Task: estimate the PBE result for NiAs-type titanium monosulphide (+1% axial strain along [0001] at fixed cross-section).
Answer: density of states N(E) averaged over approximately EF ± 0.2 eV 0.594 states/eV per atom, ⟨vF⟩ 2.656 10⁵ m/s, ΔE vs. the undeformed cell 1.260 meV per atom and σ (uniaxial, tension positive) 2.894 GPa

Q: What does PET-MAD-S 1.6+D3(BJ) (machine-learned potential) give for Li4SrN2 [I41/amd] (-0.5% biaxial strain in the (001) plane)?
A: The volume is 13.4 Å³ per atom.

Task: estimate the HSEsol result for orthorhombic YBO3 (yttrium orthoborate) [Pnma] (pressure: 3 GPa).
Answer: theoretical smallest valence-to-conduction band gap at the same k-point 6.566 eV

Task: estimate the PBE result for orthorhombic Ni7Zn5C3 [Pmma].
Answer: volume 10.8 Å³ per atom

Q: What does HSE06 give for CuC5N3H4S [P21] (at 6 GPa)?
A: The theoretical smallest valence-to-conduction band gap at the same k-point is 2.348 eV.

Q: What does EAM (force field) give for CoFe [Cmmm] (at 2 GPa)?
A: The volume is 11.2 Å³ per atom.
When CoFe (Pm-3m) at ambient pressure is measured, the volume is 11.66 Å³/atom (diffraction).

Q: What does PBE give for tetragonal SrPbZr2O6 [I4mm]?
A: The theoretical bandgap energy is 3.35 eV.

Task: estimate the SevenNet-0 (machine-learned potential) result for hexagonal Cu4AlSi [P-6m2] (remark: without LO-TO splitting).
Answer: ω_max(Γ) 316 cm^-1

Q: What does PET-OMAD-S (machine-learned potential) give for orthorhombic InGaAsSb [Pmm2] (-1.5% (001) biaxial strain) (remark: without LO-TO splitting)?
A: The ω_max(Γ) is 224 cm^-1.

Task: estimate the PET-MAD-S 1.6 (machine-learned potential) result for tetragonal NaAgBr2 [P4/mmm].
Answer: elastic tensor component C44 10.49 GPa, Poisson's ratio (Voigt–Reuss–Hill average) 0.330, longitudinal sound velocity vl (polycrystalline) 3.313 km/s, transverse sound velocity vt of the polycrystalline aggregate 1.668 km/s and Debye temperature from elastic constants 190.3 K

Task: estimate the PBEsol result for cubic Cu (copper) [Fm-3m] (uniaxial strain ε = -0.8% along [110]).
Answer: density of states N(E) averaged over approximately EF ± 0.2 eV 0.298 states/eV per atom, ⟨vF⟩ 10.87 10⁵ m/s, ΔE vs. the undeformed cell 0.415 meV per atom and σ (uniaxial, tension positive) -1.556 GPa

Task: estimate the r2SCAN result for hexagonal Ni2In.
Answer: volume 13.6 Å³ per atom
Measurements on Ni2In (P63/mmc) find a volume of 13.56 Å³/atom (diffraction).

Q: What does rev-vdW-DF2 give for AlBP2 [C2/m]?
A: The E_form is -0.24 eV per atom.

Task: estimate the PBEsol result for orthorhombic SiO2 (silicon(IV) oxide) [Pna2_1].
Answer: volume 13.3 Å³ per atom
Measurements on SiO2 (P3121) find a volume of 12.58 Å³/atom (diffraction).

Task: estimate the PBE+D3 result for B2 CaHg.
Answer: elastic tensor component C44 28.24 GPa, Poisson's ratio (Voigt–Reuss–Hill average) 0.256, longitudinal sound velocity vl (polycrystalline) 3.029 km/s, transverse sound velocity vt of the polycrystalline aggregate 1.735 km/s and Debye temperature from elastic constants 192.8 K

Task: estimate the HSE06@PBE result for orthorhombic perovskite barium zirconium trisulfide (+3% (100) biaxial strain, out-of-plane dimension fixed).
Answer: theoretical smallest valence-to-conduction band gap at the same k-point 1.811 eV
Experimentally, unstrained BaZrS3 (orthorhombic perovskite, Pnma) has a band gap of 1.96 eV (single crystal, 80 K, photoluminescence).